DFT results

Compound	Space group	Theory	B$_0$ [GPa]	experiment
Ti2NbGeSi5	#5	PET-MAD-S 1.6 (machine-learned potential)	140	-
orthorhombic CrSi$_2$	Fddd, no. 70	AM05	219	CrSi2 (P6222): bulk modulus 172 GPa (single crystal)